Simulation summary

When an atomically thin sheet of PbTiCl3I3 (biaxial in-plane strain ε = -0.8%) is calculated with DFT (PBEsol), the ionization energy is 6.3 eV.
We ran DFT (PBE) on trigonal Ti2Mo2CN3 in P3m1 (remark: doubtful) and found that its total magnetic moment per atom is 0.1 μB per atom.
We ran DFT-LDA on tetragonal LaCoAsO in P4/nmm (at a pressure of 4 GPa) and found that its total magnetic moment per atom is 0.1 μB per atom. As measured, LaCoAsO (P4/nmm) at ambient pressure has a saturation moment per atom of 0.0875 μB (polycrystal, SQUID magnetisation extrapolated to 0 K).
When orthorhombic AuAsH4 in Cmmm (at a pressure of 4.5 GPa) is calculated with PBE+D3(BJ), the unit-cell parameter a is 6.275 Å, the unit-cell parameter b is 6.273 Å, the cell length c is 2.890 Å, the mass density is 8.054 g cm⁻³, the mean distance to the closest neighbouring atom is 1.840 Å and the mean bond length between the As site and its 6 nearest neighbours is 1.885 Å.